Simulation summary

Calculations on MnFeO3 in C2 with PBE, unrelaxed yield an average altermagnetic spin-splitting energy at the PBE level of 0.050 eV, a maximal altermagnetic spin-splitting energy at the GGA-PBE level of 0.34 eV and a maximum site-resolved magnetic moment calculated with PBE of 3.40 μ_B.
Calculations on Sr2ScPaO6 in Fm-3m (nonmagnetic calculation) with DFT-r2SCAN yield a volumetric mass density of 6.03 g/cm3 and an atomization energy per atom of 6.66 eV per atom.
With DD-r²SCANH with spin-orbit coupling, we obtain for MoO3 in P4/nmm a minimum direct energy gap less the fundamental gap with the dielectric-dependent hybrid DD-r²SCANH of 0.00 eV.
With r²SCANh, we obtain for Li5Cu3S4 in P-43m a volume per atom of 14 A^3/atom.
Calculations on solid hydrogen peroxide (H2O2) (compare: mixture) with DFT-PBE yield a PBE-optimized volume of 8.93 A^3/atom and a GGA-PBE formation energy E_form of -0.522 eV per atom. In experiments on H2O2 (P41212), the volume is 8.24 Å³/atom (diffraction).
With DFT-HSE06, we obtain for tetragonal BiOCl in P4/nmm a computed minimum direct band gap of 4.12 eV. Measurements on BiOCl (P4/nmm) find a smallest direct gap of 3.5 eV (298 K, optical absorption).
With DFT-r2SCAN, we obtain for CrCl2 in Cc a formation energy from the elements of -1.4 eV per atom. In the lab, CrCl2 (orthorhombic, Pnnm) shows a formation enthalpy of -395.4 kJ/mol, or -1.366 eV/atom (298 K).
Calculations on ThFe3Co2 in P6/mmm with DFT-r2SCAN yield a total magnetic moment per atom of 1.7 μB/atom.